| Crystal | Symmetry | System | measured | Method | Remark | Result |
|---|---|---|---|---|---|---|
| InGa3N4 | Cm | -1.5% biaxial strain in the (100) plane | - | DFT-PBE | - | energy relative to the unstrained cell 6.151 meV/atom; mean in-plane stress, positive in tension -5.227 GPa |
| Hf$_{3}$MoN$_{2}$ | Amm2 | - | - | MACE-MPA-0 (machine-learned potential) | - | volume 15 Å³ per atom |
| Hf$_{4}$TiN$_{5}$ | I4/mmm | -0.5% biaxial strain in the (001) plane | - | DFT (LDA) | - | density of states within about 0.2 eV of the Fermi level 0.339 states/eV per atom; energy relative to the unstrained cell 1.089 meV/atom; mean in-plane stress, positive in tension -3.660 GPa |
| InGaSSe | P-6m2 | - | - | DFT-HSE06 | - | calculated smallest direct gap 1.435 eV |
| HfZrAu$_{2}$Al$_{2}$ | P-62m | - | - | DFT-PBEsol | - | density of states within about 0.4 eV of the Fermi level 0.451 states/eV per atom |
| SiSn | Pm-3m | - | - | DFT-PBEsol | doubtful: it includes the strain energy of another functional's geometry | formation energy 0.4 eV per atom |
| Ag5In4Sn | Cm | +2% biaxial strain in the (010) plane, other dimensions held | - | r2SCAN+D3(BJ) | - | density of states within about 0.2 eV of the Fermi level 0.330 states/eV per atom |
| InNa$_{2}$AgO$_{2}$ | I4mm | - | - | PBE+D3 | - | lowest optical phonon at the zone centre (negative if imaginary) 30.56 cm⁻¹ |
| matlockite-type bismuth oxyiodide | - | - | - | DFT (LDA) | - | bulk modulus 38 GPa |
| KPtS6I | P312 | on the lattice of KNiS6I | - | DFT-PBEsol | - | mean distance to the nearest neighbour 2.438 Å; mean distance from the Pt site to its 6 nearest neighbours 2.335 Å |
| WMo$_{3}$SeTe$_{7}$ | Pm | +0.8% biaxial strain in the (001) plane | - | r2SCAN+D3(BJ) | - | lattice constant a 6.290 Å; lattice constant b 3.495 Å; lattice constant c 13.80 Å; density 7.908 g/cm³; mean distance to the nearest neighbour 2.713 Å; shortest distance from Te to its first shell of neighbours 2.697 Å |
| 4H-SnS2 | P63mc | +1.6% biaxial strain in the (0001) plane, other dimensions held | unstrained SnS2 (P-3m1): static permittivity 6.2 (along c, infrared reflectivity) | PBE+D3(BJ) | - | static dielectric constant 15 |
| Cd$_{7}$HgTe$_{8}$ | Cm | - | - | GLLB-SC | - | calculated band gap 1.2 eV |
| Pt$_{4}$S$_{4}$Te$_{3}$Se | - | isolated sheet | - | DFT-PBE | doubtful | electron affinity 3.9 eV |
| CuCo$_{2}$Ni$_{3}$ | C2/m | - | - | DFT-PBEsol | - | density of states at the Fermi level 0.819 states/eV per atom; spin polarisation near the Fermi level -61.78 %; largest spin moment on one atom 1.697 μB |
| 4H-SiC | P63mc | -2.4% uniaxial strain along [0001] | unstrained SiC (3C (zinc blende), F-43m): highest zone-centre phonon 797.5 cm⁻¹ (292 K, FTIR reflectance) | PET-OMat-S (machine-learned potential) | without LO-TO splitting | highest zone-center phonon frequency 939 cm⁻¹ |
| Cd$_{2}$Zn$_{3}$Se$_{4}$Te | Imm2 | - | - | revPBE | - | volume 29 Å³ per atom |
| KSc$_{2}$AgS$_{4}$ | P2/m | - | - | PET-MAD-S 1.6 (machine-learned potential) | - | volume 21 Å³ per atom |
| MgHgZn$_{2}$Te$_{4}$ | P-4m2 | -2.25% uniaxial strain along [100] | - | PET-OMat-S (machine-learned potential) | - | volume 32 Å³ per atom |
| rhombohedral antimony | R-3m | +1.5% uniaxial strain along [0001], other dimensions held | - | DFT-PBE | - | energy relative to the unstrained cell 0.736 meV/atom; uniaxial stress, positive in tension 0.507 GPa |
| Li$_{2}$NbBiO$_{6}$ | R3 | -1.5% biaxial strain in the (0001) plane | - | DFT-r2SCAN | - | calculated smallest direct gap 2.004 eV |
| Ti$_{3}$Pt$_{3}$GeSi$_{2}$ | P-6 | +2.25% shear strain between [1-100] and [0001] | - | DFT-PBE | - | mean distance to the nearest neighbour 2.515 Å; shortest distance from Ge to its first shell of neighbours 2.506 Å; longest distance from Ge to its first shell of neighbours 2.770 Å |
| Cu2MgSiO4 | P-3m1 | - | - | rigid-ion Morse (force field) | - | lowest optical phonon at the zone centre (negative if imaginary) -178.9 cm⁻¹ |
| Ta6GeSi | Pm-3 | -1% biaxial strain in the (001) plane | - | DFT-PBEsol | - | calculated band gap 0.0 eV |
| tin nitride | Fd-3m | at 20 GPa | Sn3N4 (γ, spinel, Fd-3m) at ambient pressure: density 7.42 g/cm³ | DFT-PBEsol | - | density 8.149 g/cm³; mean distance to the nearest neighbour 2.049 Å; shortest distance from Sn to another atom 2.021 Å |
| Nb$_{2}$WMoS$_{8}$ | P-6m2 | +1% uniaxial strain along [11-20], other dimensions held | - | rev-vdW-DF2 | doubtful | density of states within about 0.4 eV of the Fermi level 0.363 states/eV per atom |
| InGaAl₆N₈ | #6 | +2.4% axial strain in the [010] direction | - | PET-MAD-S 1.6 (machine-learned potential) | - | energy relative to the unstrained cell 5.753 meV/atom; uniaxial stress, positive in tension 6.861 GPa |
| ZrHfSiO6 | P2 | +3% uniaxial strain along [010] | - | DFT-PBEsol | - | longest distance from Si to its first shell of neighbours 1.633 Å; mean transverse strain -1.329 % |
| Rb$_{2}$Cr$_{4}$O$_{7}$ | Cm | - | - | PBE+U | - | formation energy -2.0 eV per atom |
| Cu$_{5}$As | R32 | - | - | SevenNet-l3i5 (machine-learned potential) | - | shear modulus (Hill average) 24.22 GPa; Young's modulus (Hill average) 68.46 GPa; elastic constant C11 160.1 GPa; elastic constant C12 118.1 GPa; elastic constant C13 112.0 GPa; elastic constant C33 178.2 GPa |
| CdSnSeTe | P-6m2 | - | - | MACE-MPA-0 (machine-learned potential) | doubtful: it includes the strain energy of another functional's geometry | formation energy -0.2 eV per atom |
| rhodium germanide | F-43m | - | RhGe (Pnma): volume 15.01 Å³/atom (diffraction) | DFT-PBE | - | volume 21 Å³ per atom |